Simulation summary

With AM05, we obtain for a neutral Si-on-Ge antisite in Si2GeSn [P-4m2] (32-atom cell, from the pure elements) (remark: doubtful: it includes the strain energy of another functional's geometry) a formation enthalpy of 0.06 eV.
With PBEsol, we obtain for a neutral Mo vacancy in MoReS2Te2 [Imm2] (24-atom cell) a DOS within ~0.4 eV of EF of 0.439 states/eV per atom.
Calculations on Cl substituting for S in AgBiS [Pnma] (1 in 8) with PBE yield a substitutional energy of -0.10 eV.
With HSE06, we obtain for the (110) surface of Mg2Si [Fm-3m] (9.0 Å film) a calculated bandgap energy of 1.00 eV. In experiments on bulk Mg2Si (Fm-3m), the band gap is 0.77 eV (extrapolated to 0 K).
Calculations on a (0001) slab of beta-silicon nitride (4.4 Å slab) with HSE06@PBE yield an ionization potential (IP) of 6.74 eV.
Calculations on Ta at the Nb position (TaNb) in NbWS₄ [P6̄m2, no. 187] (1/4 substitution) with LDA (remark: doubtful: it includes the strain energy of another functional's geometry) yield a substitutional energy of -0.07 eV.
With r²SCAN, we obtain for the (110) surface of MnCo3 [Pmmm] (8.1 Å film) a net magnetic moment μ of 2.26 μ_B/atom.
With PBE, we obtain for a (110) slab of ordered Sc₀.₅In₀.₅N [P4/mmm, no. 123] (4.6 Å slab) (remark: doubtful: the gap is so narrow that the bands may be crossed or inverted) a calculated direct gap Eg,dir of 0.588 eV.
Calculations on a (001) slab of RuNiSi₂ [P2₁, no. 4] (4.6 Å slab) with PBEsol yield a γ_surf of 2.09 J/m^2.
Calculations on a (112̄0) slab of CuPt-ordered GaAs₀.₅Sb₀.₅ (8.5 Å slab) with LDA yield a CBM depth below vacuum of 4.07 eV.
With PET-OMAD-S (machine-learned potential), we obtain for In₂AlGaS₂Te₂ [C2, no. 5] a Γ-point frequency of the computational cell's topmost phonon branch of 302.6 1/cm.
Calculations on a neutral vacancy on the Al sublattice (VAl) (next to 1 Al and 3 Se) in a sheet of ordered AlSe₀.₅S₀.₅ (36-atom simulation cell) with revPBE+D3(BJ) (remark: doubtful) yield a work function Φ of 5.52 eV.